Computed values

When K₃TaSeTe₃ (R3m) (uniaxial [11̄00] strain of +1.6%) is calculated with HSE06 hybrid DFT, the calculated smallest direct gap is 2.043 eV, the energy relative to the unstrained cell is -0.149 meV/atom and the uniaxial stress, positive in tension is -0.064 GPa. We ran LAK on InAlP₂ (I4̄2d) (+3% isotropic strain within the (001) plane) and found that its energy relative to the unstrained cell is 15.38 meV/atom and its mean in-plane stress, positive in tension is 3.444 GPa. We ran r2SCAN meta-GGA on Cs2Be2BrCl5 (Cm) and found that its density is 3.034 g/cm³, its mean distance to the nearest neighbour is 2.336 Å, its lattice constant a is 11.50 Å, its lattice constant b is 9.070 Å, its lattice constant c is 5.680 Å and its β of the conventional cell is 91.33 °. We ran EV93 on Cs2SnCd2Te4 (C2/m) (remark: doubtful) and found that its mean electron effective mass is 0.36 m_e. We ran DSH on ScAl₂N₃ (P6̄m2) (uniaxial [11̄00] strain of +1.5%) and found that its calculated band gap is 4.01 eV. We ran r2SCAN meta-GGA on NaAg₂AlF₆ (Fm3̄m) and found that its volume is 12.3 Å³/atom. When Cu₂HgSnS₃Te (Cm) is calculated with r2SCAN meta-GGA, the mean distance from S to its 4 nearest neighbours is 2.428 Å. When ZnAg₃ (Pm3̄m) is calculated with rev-vdW-DF2, the lowest optical phonon at the zone centre (negative if imaginary) is 76.82 cm⁻¹. We ran PBEsol+D3(BJ) on BaSnSb₂O₈ (P3̄m1) (remark: without LO-TO splitting) and found that its highest zone-center phonon frequency is 896 cm-1. When FeAu₃ (Pmmn) is calculated with r2SCAN meta-GGA, the longitudinal speed of sound in a polycrystal is 3.444 km/s, the transverse speed of sound in a polycrystal is 1.374 km/s and the elastic Debye temperature is 182.2 K. We ran revM11 on SnSi3 (P-4m2) and found that its calculated smallest direct gap is 4.933 eV. We ran GGA-PBEsol on CsAgCdSe2 (Cmme) and found that its formation energy is -0.67 eV/atom. We ran r2SCAN meta-GGA on Heusler FeCo₂Ge (Fm3̄m) (+1.6% [111] uniaxial strain, lateral dimensions fixed) and found that its mean distance to the nearest neighbour is 2.474 Å, its shortest distance from Ge to its first shell of neighbours is 2.474 Å and its longest distance from Ge to its first shell of neighbours is 2.510 Å. We ran GGA-PBEsol on Pd₅Zn (P6̄2m) and found that its density of states within about 0.2 eV of the Fermi level is 1.404 states/eV per atom, its shear modulus (Hill average) is 52.02 GPa, its Young's modulus (Hill average) is 143.0 GPa, its elastic constant C11 is 269.9 GPa, its elastic constant C12 is 162.6 GPa and its elastic constant C13 is 140.7 GPa. When Ir₂CuZn (P4mm) is calculated with GGA-PBEsol, the calculated band gap is 0.00 eV. When Li₂Ba₂ZrS₅ (C2/m) (-1% isotropic strain within the (001) plane) is calculated with GGA-PBEsol (remark: without LO-TO splitting), the highest zone-center phonon frequency is 467 cm-1. When Sn₂Si₂Ge (Cm) is calculated with r2SCAN meta-GGA, the highest zone-centre vibration of the computed cell is 444.7 cm⁻¹ and the energy of mixing from Sn2Si3 and Sn2Ge3 in the C2/m structure is 4.162 meV/atom. We ran HSE06 hybrid DFT on LiBa₄B₃N₆ (Im3̄m) and found that its calculated smallest direct gap is 3.729 eV. When Sc₄NbV₃Si₄ (I4̄2m) is calculated with BEEF-vdW (remark: doubtful: the cell isn't fully relaxed), the formation energy is -0.62 eV/atom. When In₃GaTeS₃ (Pm) is calculated with r2SCAN+D3(BJ), the hole mass (harmonic mean over directions) is 0.864 m_e. When Lu₂Ga₂P₂SbAs (P2) is calculated with r2SCAN meta-GGA, the volume is 23.3 Å³/atom. When GaAl₂BN₄ (I4̄) (P = 6 GPa) is calculated with r2SCAN meta-GGA, the volume is 9.2 Å³/atom. We ran DFT-LDA on InVO4 (Cmcm) and found that its volume is 13.0 Å³/atom. As measured, it has a volume of 13.53 Å³/atom (diffraction). We ran r2SCAN meta-GGA on CaPdAl6 (P4/mmm) (-2.4% biaxial strain in the (001) plane) and found that its lattice constant a is 4.133 Å, its lattice constant c is 8.835 Å, its density is 3.393 g/cm³, its mean distance to the nearest neighbour is 2.632 Å, its shortest distance from Pd to its first shell of neighbours is 2.547 Å and its longest distance from Pd to its first shell of neighbours is 2.547 Å.